DFT results

cubic Ni3OsAl4 (Im-3m, cubic) by PET-OMAD-S (machine-learned potential) → volume per atom 12.2 Å³ per atom
Ta (Im-3m), +3% biaxial strain in the (001) plane by r2SCAN → average DOS within approximately ±0.2 eV of the Fermi level 1.331 states/eV per atom, average vF 5.677 10⁵ m/s, intraband plasma frequency ωp (isotropic average) 8.473 eV, bare in-plane plasma frequency ωp,ab 8.158 eV, Drude plasma energy ħω_p along the c axis 9.070 eV, ρ0λ averaged over transport directions 4.509 10⁻¹⁶ Ω m² [observed: unstrained Ta (Im-3m): plasma energy = 7.2 eV (295 K, Drude fit), plasma energy = 6.2 eV]
tetragonal PtCu2 (I4/mmm, tetragonal) by PET-OMat-S (machine-learned potential) → volume per atom 13.1 Å³ per atom
RuO2 (P42/mnm) by PBEsol → bulk modulus K 285 GPa [observed: bulk modulus = 270 GPa (rutile, K' assumed 4)]